Calculated properties

Within HSE06@PBE, CdMg₂O₄Zn (Pm, monoclinic) is found to have a calculated band gap of 2.67 eV.
HfO2 (P42/nmc) (-1% biaxial strain in the (001) plane) was studied in GW (G₀W₀@PBE), where its calculated band gap equals 6.15 eV. Experiment gives unstrained HfO2 (monoclinic, P21/c) a band gap of 6.0 eV (approximate).
cesium strontium bromide (CsSrBr₃) (Cm, monoclinic) (cell parameters taken from CsSrI₃) was studied in HSE06@PBE (remark: doubtful: the cells may differ in a second way, such as a distortion that only some of them made, so their differences needn't come from the stated change), where its calculated band gap equals 4.98 eV.
ordered CuCl₀.₂₅I₀.₇₅ (Cm, monoclinic) was studied in GLLB-SC, where its calculated band gap equals 2.19 eV.
Within HSE06@PBE, Cd3ZnS4 (P-43m) (on the lattice of Cd3ZnSe4) is found to have a calculated band gap of 1.86 eV.
Within HSE03, a sheet of MoSnS2Se2 is found to have a calculated band gap of 0.00 eV.
Within HSE06 hybrid DFT, AlBP₂ (P3m1, trigonal) is found to have a calculated band gap of 1.28 eV.
Within DFT (PBEsol), zinc-blende GaSb (F-43m) (-3% uniaxial strain along [111]) is found to have a calculated band gap of 0.00 eV. When unstrained GaSb (F-43m) is measured, the band gap is 0.8 eV (80 K, optical absorption edge).